Computed values

| formula | space group | case | functional | remark | result | experiment |
|---|---|---|---|---|---|---|
| PdCoO$_{2}$ delafossite | - | - | PBE | doubtful | density of states within about 0.2 eV of the Fermi level 0.178 states/eV per atom; mean Fermi velocity 4.844 10⁵ m/s | - |
| 2H-tin disulfide | - | 2D form, 4-layer | PBE0@PBE | - | calculated smallest direct gap 3.181 eV | bulk SnS2 (CdI2 type (C6), P-3m1): smallest direct gap 2.88 eV (direct transition, optical absorption) |
| alpha-tin monosulfide | Pnma | - | PET-OMAD-S (machine-learned potential) | - | formation energy -0.50 eV/atom | formation enthalpy -24 kcal/mol, or -0.52 eV/atom (298 K) |
| WTe2 | Pmn21 | sheet, 2 layers | LDA | - | work function 4.74 eV | WTe2 (Pmn21): work function 4.9 eV ((001) face, laser ARPES) |
| Cs2 Ni1 O2 | I4/mmm | (110) surface plane, 12.3 Å thick film | PBEsol | - | ionization potential 3.63 eV | - |
| wurtzite cadmium telluride | - | (10$\bar{1}$0) surface plane, 4.0 Å thick film | PBEsol | - | electron affinity 3.59 eV | CdTe (cubic, F-43m): electron affinity 4.28 eV |
| Co2CSe | Pmn21 | (100) surface, 5.6 Å film | AM05 | - | density of states within about 0.2 eV of the Fermi level 1.026 states/eV per atom | - |
| Ba1 S2 Te1 | P$\bar{4}$2$_{1}$m | (100) surface plane, 14.4 Å thick film | PBE | doubtful: it includes the strain energy of another functional's geometry | surface energy 0.31 J/m2 | - |
| Co1 Fe1 Mn1 Pt1 | P4mm | (110) surface plane, 8.2 Å thick film | MACE-MPA-0 (machine-learned potential) | - | surface energy 1.96 J/m2 | - |
| Ba3 O9 Sn2 Zr1 | P4/mmm | point defect $\mathrm{V_{Sn}}^{0}$, 30-atom simulation cell | PBEsol | - | net spin moment of the cell 3.999 μB; largest spin moment on one atom 0.438 μB | - |
| Ge2 Ir1 Ni1 Ru2 | P$\bar{4}$m2 | - | PBE | - | calculated band gap 0.00 eV | - |
| lithium aluminum disulfide (LiAlS$_{2}$) | P3m1 | (11$\bar{2}$0) surface plane, 9.4 Å thick film | HSE03 | - | electron affinity 3.48 eV | - |
| Nb1 S4 Se2 W2 | Cm | 2D form, layer number N = 1 | r2SCAN+rVV10 | doubtful: it includes the strain energy of another functional's geometry | formation energy -0.89 eV/atom | - |
| iron rhodium (FeRh) | - | (110)-oriented film, ca. 8 Å thick, outermost iron exchanged for magnesium | PBE | - | magnetic moment 1.15 μB/atom | - |
| HZO (HfZrO$_{4}$) | I4$_{1}$/a | - | PBE | - | volume 11.4 Å³/atom | - |
| lithium antimonate (LiSbO$_{3}$) | R$\bar{3}$ | (11$\bar{2}$0) surface plane, 5.2 Å thick film | r2SCAN+D3(BJ) | - | calculated smallest direct gap 2.624 eV | - |
| Cu3 Ni2 | C2/m | (001) surface plane, 7.9 Å thick film | LDA | - | work function 4.83 eV | - |
| Bi2Sb2SeTe5 | - | Sn substituting for Sb (next to 1 Se and 5 Te) in a sheet, 1 in 4 | PW91 | doubtful | work function 4.82 eV | - |
| C1 N1 Nb1 Ti1 | P4/mmm | point defect $\mathrm{V_{Ti}}^{0}$, 32-atom supercell, elemental reference states | PBE | doubtful: it includes the strain energy of another functional's geometry | formation energy 3.53 eV | - |
| TiTaSi2 | R-3m | neutral Ti interstitial, 28-atom cell, from the pure elements | PBE | - | formation energy 0.51 eV | - |
| GST (Ge$_{2}$Sb$_{2}$Te$_{5}$) | Cm | (010) surface plane, 12.2 Å thick film | PBE | - | surface energy 0.11 J/m2 | - |
| Ge1 O4 Sn1 | P$\bar{4}$2$_{1}$m | (100) surface plane, 6.9 Å thick film | PBEsol | - | surface energy 1.09 J/m2 | - |
| tin monoxide (SnO) | Pbcm | - | vdW-DF-cx | - | formation energy -1.36 eV/atom | SnO (P4/nmm): formation enthalpy -68.4 kcal/mol, or -1.48 eV/atom (single crystal, 298 K) |
| zinc indium sulfide (ZnIn$_{2}$S$_{4}$) | P6$_{3}$mc | - | r2SCAN+D3(BJ)-ATM | - | volume 22.8 Å³/atom | volume 22.63 Å³/atom (diffraction) |